We ran r2SCAN on ZrOsIrAl in F-43m and found that its ΔE_f is -0.82 eV/atom.
When cubic ZrFeSn in F-43m is calculated with r2SCAN, the ΔE_f is -0.21 eV/atom.
When orthorhombic Zr2N2Se in Immm is calculated with HSE06, the ΔE_f is -1.75 eV/atom.
When triclinic Ag3V(SO4)3 in P-1 is calculated with r2SCAN, the ΔE_f is -1.35 eV/atom.
We ran r2SCAN+rVV10 on monoclinic Ge12O3N14 in Cm and found that its ΔE_f is -0.45 eV/atom.
We ran r2SCAN on triclinic MnGa3Nb11WO36 in P1 and found that its ΔE_f is -2.63 eV/atom.
We ran r2SCANh on rhombohedral Lu15Bi16RhO48 in R3 and found that its ΔE_f is -2.42 eV/atom.
When monoclinic CaV2O6 in C2/m is calculated with r2SCAN, the ΔE_f is -2.82 eV/atom. In the lab, it shows a formation enthalpy of -2329 kJ/mol (298 K, Kubaschewski's thermochemical tables).
We ran r2SCAN on tetragonal Hf3Ge in I-4 and found that its ΔE_f is -0.52 eV/atom.
When triclinic K6FeSi8 in P-1 is calculated with r2SCAN, the ΔE_f is -0.04 eV/atom.
When tetragonal WSiO5 in P4/n is calculated with r2SCAN, the ΔE_f is -2.59 eV/atom.
We ran r2SCAN on cubic Ni3TeO6 in Ia-3 and found that its ΔE_f is -1.14 eV/atom. As measured, Ni3TeO6 (R3) has a formation enthalpy of -1265 kJ/mol (powder, 298 K, transpiration vapour pressure).
We ran HSE06 on Ca7BeV4O12 in P3m1 and found that its ΔE_f is -2.71 eV/atom.
We ran HSE06 on tetragonal Zn4ReN5 in I-4 and found that its ΔE_f is -0.04 eV/atom.
When tetragonal BaAc9ON8H in P4/m is calculated with r2SCAN, the ΔE_f is -1.36 eV/atom.
We ran r2SCAN on hexagonal Mn2Os3Si in P-62m and found that its ΔE_f is -0.07 eV/atom.
We ran r2SCAN on Zr12As13 in R-3m and found that its ΔE_f is -1.25 eV/atom.
When tetragonal Mg9PdSi10P20 in I-4 is calculated with r2SCAN, the ΔE_f is -0.47 eV/atom.
We ran r2SCAN on rhombohedral Ni3In2Rh3O12 in R3 and found that its ΔE_f is -1.15 eV/atom.
We ran r2SCAN on Co3Cu6Ag2Au2Al6 in I4/mmm and found that its ΔE_f is -0.29 eV/atom.
When ilmenite-type ZnMnO3 is calculated with r2SCAN, the ΔE_f is -1.89 eV/atom.
We ran r2SCAN on monoclinic HfTeCl3 in P2/c and found that its ΔE_f is -1.66 eV/atom.
We ran r2SCAN on cubic PaCo2Ga in Fm-3m and found that its ΔE_f is -0.25 eV/atom.
When tetragonal Li2SrGeS4 in I-42m is calculated with HSE06, the ΔE_f is -1.37 eV/atom.